{"formula": "NbWCo4", "sg": "F-43m", "xc": "SevenNet-0 (machine-learned potential)", "polycrystalline longitudinal sound velocity [km/s]": 5.275, "transverse wave speed c_T in a polycrystalline solid [km/s]": 2.335, "elastic-constant Debye temperature T_D [K]": 338.3}
{"formula": "cubic MgIn₃", "sg": "Pm3̄m", "xc": "CHGNet 0.3.0 (machine-learned potential)", "polycrystalline longitudinal sound velocity [km/s]": 2.132, "transverse wave speed c_T in a polycrystalline solid [km/s]": 0.377, "elastic-constant Debye temperature T_D [K]": 43.40}
{"formula": "zinc-blende LiCl", "xc": "SevenNet-0 (machine-learned potential)", "polycrystalline longitudinal sound velocity [km/s]": 4.383, "transverse wave speed c_T in a polycrystalline solid [km/s]": 2.138, "elastic-constant Debye temperature T_D [K]": 258.8, "measured": "LiCl (Fm-3m): Debye temperature = 422 K; LiCl (rock salt, Fm-3m): longitudinal speed of sound = 5.17 km/s (300 K, Hill average of single-crystal constants, ultrasonic pulse), transverse speed of sound = 3.052 km/s (295 K, Hill average of measured single-crystal constants, ultrasonic pulse)"}
{"formula": "FeAl", "sg": "Pm-3m", "xc": "PBEsol", "polycrystalline longitudinal sound velocity [km/s]": 7.534, "transverse wave speed c_T in a polycrystalline solid [km/s]": 4.313, "elastic-constant Debye temperature T_D [K]": 632.0}
{"formula": "cubic perovskite PbTiO₃", "xc": "MACE-MPA-0 (machine-learned potential)", "polycrystalline longitudinal sound velocity [km/s]": 6.067, "transverse wave speed c_T in a polycrystalline solid [km/s]": 3.335, "elastic-constant Debye temperature T_D [K]": 476.1, "measured": "PbTiO3 (P4mm): Debye temperature = 337 K (polycrystal, calorimetric, specific heat)"}
{"formula": "Ba4TeSe3", "sg": "Pm-3m", "xc": "MACE-MPA-0 (machine-learned potential)", "polycrystalline longitudinal sound velocity [km/s]": 3.619, "transverse wave speed c_T in a polycrystalline solid [km/s]": 2.091, "elastic-constant Debye temperature T_D [K]": 203.8}
{"formula": "cubic Mn₃Sb", "sg": "Pm3̄m", "xc": "SevenNet-l3i5 (machine-learned potential)", "polycrystalline longitudinal sound velocity [km/s]": 5.990, "transverse wave speed c_T in a polycrystalline solid [km/s]": 3.224, "elastic-constant Debye temperature T_D [K]": 446.2}
{"formula": "IrAgO3", "sg": "Fd-3m", "xc": "MACE-MPA-0 (machine-learned potential)", "polycrystalline longitudinal sound velocity [km/s]": 4.518, "transverse wave speed c_T in a polycrystalline solid [km/s]": 2.367, "elastic-constant Debye temperature T_D [K]": 335.0}
{"formula": "Sr3PCl3", "sg": "Pm-3m", "xc": "PET-OMat-S (machine-learned potential)", "polycrystalline longitudinal sound velocity [km/s]": 4.610, "transverse wave speed c_T in a polycrystalline solid [km/s]": 2.718, "elastic-constant Debye temperature T_D [K]": 283.3}
{"formula": "RuCo3", "sg": "Pm-3m", "xc": "MACE-MPA-0 (machine-learned potential)", "polycrystalline longitudinal sound velocity [km/s]": 6.025, "transverse wave speed c_T in a polycrystalline solid [km/s]": 3.379, "elastic-constant Debye temperature T_D [K]": 492.7}
{"formula": "Rh", "sg": "Fm-3m", "xc": "GFN1-xTB (tight binding)", "polycrystalline longitudinal sound velocity [km/s]": 5.065, "transverse wave speed c_T in a polycrystalline solid [km/s]": 2.674, "elastic-constant Debye temperature T_D [K]": 367.2, "measured": "longitudinal speed of sound = 6 km/s (polycrystal), transverse speed of sound = 3.64 km/s (polycrystal), Debye temperature = 500 K (calorimetric, low-temperature heat capacity)"}
{"formula": "PtCuIn", "sg": "F-43m", "xc": "MACE-MPA-0 (machine-learned potential)", "polycrystalline longitudinal sound velocity [km/s]": 3.211, "transverse wave speed c_T in a polycrystalline solid [km/s]": 0.917, "elastic-constant Debye temperature T_D [K]": 118.3}
{"formula": "rock-salt CdS", "sg": "Fm-3m", "xc": "MACE-MPA-0 (machine-learned potential)", "polycrystalline longitudinal sound velocity [km/s]": 4.414, "transverse wave speed c_T in a polycrystalline solid [km/s]": 2.309, "elastic-constant Debye temperature T_D [K]": 279.3, "measured": "CdS (P63mc): longitudinal speed of sound = 4.47 km/s; CdS (wurtzite, P63mc): transverse speed of sound = 1.84 km/s, Debye temperature = 219.32 K (from elastic constants)"}
{"formula": "B1 ScN", "xc": "vdW-DF-cx", "polycrystalline longitudinal sound velocity [km/s]": 9.903, "transverse wave speed c_T in a polycrystalline solid [km/s]": 6.168, "elastic-constant Debye temperature T_D [K]": 902.9, "measured": "Debye temperature = 721 K"}
{"formula": "cubic HfCuAl", "sg": "F4̄3m", "xc": "PET-OMat-S (machine-learned potential)", "polycrystalline longitudinal sound velocity [km/s]": 4.795, "transverse wave speed c_T in a polycrystalline solid [km/s]": 2.671, "elastic-constant Debye temperature T_D [K]": 338.7}
{"formula": "antifluorite Mg₂Ge", "sg": "Fm3̄m", "case": "lattice fixed to that of Mg₂Si", "xc": "PBEsol", "polycrystalline longitudinal sound velocity [km/s]": 6.054, "transverse wave speed c_T in a polycrystalline solid [km/s]": 3.746, "elastic-constant Debye temperature T_D [K]": 445.6, "measured": "unstrained Mg2Ge (Fm-3m): Debye temperature = 492 K (single crystal, from elastic constants)"}
{"formula": "cubic LiPbH₃", "sg": "Pm3̄m", "case": "lattice fixed to that of LiBaH₃", "xc": "PBEsol", "polycrystalline longitudinal sound velocity [km/s]": 3.138, "transverse wave speed c_T in a polycrystalline solid [km/s]": 2.017, "elastic-constant Debye temperature T_D [K]": 284.9}
{"formula": "L10 PtMn", "xc": "PBEsol", "remark": "not the ground state", "polycrystalline longitudinal sound velocity [km/s]": 4.393, "transverse wave speed c_T in a polycrystalline solid [km/s]": 2.312, "elastic-constant Debye temperature T_D [K]": 316.4}
{"formula": "rock-salt CdTe", "xc": "LDA", "polycrystalline longitudinal sound velocity [km/s]": 3.694, "transverse wave speed c_T in a polycrystalline solid [km/s]": 1.921, "elastic-constant Debye temperature T_D [K]": 215.2, "measured": "CdTe (cubic, F-43m): Debye temperature = 162 K (300 K); CdTe (zincblende, F-43m): longitudinal speed of sound = 3.4 km/s (300 K), transverse speed of sound = 1.7 km/s (300 K)"}
{"formula": "Mn8CN", "sg": "Fm-3m", "xc": "MACE-MPA-0 (machine-learned potential)", "polycrystalline longitudinal sound velocity [km/s]": 6.197, "transverse wave speed c_T in a polycrystalline solid [km/s]": 3.719, "elastic-constant Debye temperature T_D [K]": 557.1}
{"formula": "cubic MgMn₂Se₄", "sg": "Fd3̄m", "xc": "SevenNet-0 (machine-learned potential)", "polycrystalline longitudinal sound velocity [km/s]": 3.921, "transverse wave speed c_T in a polycrystalline solid [km/s]": 1.820, "elastic-constant Debye temperature T_D [K]": 214.4}
{"formula": "Ir", "xc": "CHGNet 0.3.0 (machine-learned potential)", "polycrystalline longitudinal sound velocity [km/s]": 4.543, "transverse wave speed c_T in a polycrystalline solid [km/s]": 1.866, "elastic-constant Debye temperature T_D [K]": 257.5, "measured": "longitudinal speed of sound = 5.32 km/s (polycrystal), transverse speed of sound = 3050 m/s (fcc), Debye temperature = 420 K (calorimetric, limit T to 0 K)"}
{"formula": "MgYAuPb", "sg": "F-43m", "xc": "PET-OMat-S (machine-learned potential)", "polycrystalline longitudinal sound velocity [km/s]": 3.128, "transverse wave speed c_T in a polycrystalline solid [km/s]": 1.360, "elastic-constant Debye temperature T_D [K]": 159.3}
{"formula": "cubic Zn₄TeSe₃", "sg": "P4̄3m", "xc": "MACE-MPA-0 (machine-learned potential)", "polycrystalline longitudinal sound velocity [km/s]": 4.047, "transverse wave speed c_T in a polycrystalline solid [km/s]": 2.144, "elastic-constant Debye temperature T_D [K]": 243.2}